Calculated properties

* Cu<sub>3</sub>(BO<sub>3</sub>)<sub>2</sub> [P-1, #2]: r²SCAN+U+rVV10 largest atomic moment 0.73 μB, magnetisation 0.00 T, lead of parallel spins over the best other order -6 meV per magnetic atom
* Hf(CN<sub>2</sub>)<sub>2</sub> [P4<sub>2</sub>/mnm, #136], He<sub>i</sub> center: r2SCAN binding energy of one added He atom 0.00 eV, volume that one added He atom takes up -0.1 Å³, change of the cell's net moment with one He atom added 0.00 μB
* Hf<sub>4</sub>SbN<sub>4</sub>Te [P2/m, #10]: r2SCAN bulk modulus 149 GPa
* Cu<sub>3</sub>NiO<sub>6</sub> (copper nickel oxide) [Cmmm, #65], (221) surface: r2SCAN surface energy 0.96 J/m²
* Zr<sub>3</sub>N<sub>4</sub> (zirconium nitride) [Pnma, #62]: r2SCAN shear modulus 97 GPa, Young's modulus 250 GPa [experiment: Zr3N4 (Pnma): Young's modulus 171.5 GPa (film, mean of five paired hardness and modulus readings)]
* PdPtB [P212121]: r2SCAN shear modulus 52 GPa, Young's modulus 143 GPa
* Ca5Ge3H [I4/mcm]: r2SCAN largest atomic moment 0.10 μB, magnetisation 0.05 T, size of the spin polarisation at Fermi level 42 %, lead of parallel spins over the best other order 7 meV per magnetic atom
* CsLiTiAs<sub>2</sub> (cesium lithium titanium arsenide) [I-4m2, #119]: r²SCAN+rVV10 formation energy -0.85 eV per atom
* Na<sub>2</sub>VSi<sub>2</sub>O<sub>7</sub> [C2/c, #15]: r²SCAN+U (remark: the magnetic order is undecided) largest atomic moment 0.81 μB, magnetisation 0.09 T, lead of parallel spins over the best other order 0.0 meV per magnetic atom
* VO<sub>2</sub> (vanadium oxide) [Pbca, #61]: r2SCAN largest atomic moment 0.81 μB, magnetisation 0.38 T, lead of parallel spins over the best other order 26 meV per magnetic atom
* Mn-Rh-Ga-Al compound MnRh<sub>2</sub>GaAl<sub>3</sub> [R3m, #160]: HSE06 calculated band gap 0.00 eV
* AgMnSn<sub>6</sub>O<sub>16</sub> (silver manganese tin oxide) [Pmmm, #47]: r2SCAN formation energy -1.57 eV per atom
* Ba<sub>8</sub>Pd<sub>8</sub>O<sub>23</sub> (barium palladium oxide) [P-1, #2], spin-unpolarized: r2SCAN volume 15.4 Å³ per atom
* Cs2Ir5O10 [C2/m]: r2SCAN (remark: the magnetic order is undecided) net magnetic moment 0.18 μB per atom
* BaPaW<sub>2</sub>N<sub>6</sub> (barium protactinium tungsten nitride) [P4/mmm, #123]: r²SCAN+rVV10 formation energy -1.19 eV per atom
* PbInCl3 [Pnma]: r²SCAN+rVV10 net magnetic moment 0.00 μB per atom